DFT results

| formula | space group | case | theory | remark | result | measured |
|---|---|---|---|---|---|---|
| CaTlSbBr6 | P312 | - | DFT (LDA) | doubtful | CBM effective mass 0.72 m₀ | - |
| C4H5BrClN3 | P-1 | at 1.5 GPa | r²SCAN+rVV10 | - | cell volume per atom 10.7 Å³/atom | C4H5BrClN3 (P-1) at ambient pressure: volume 11.97 Å³/atom (158 K, diffraction) |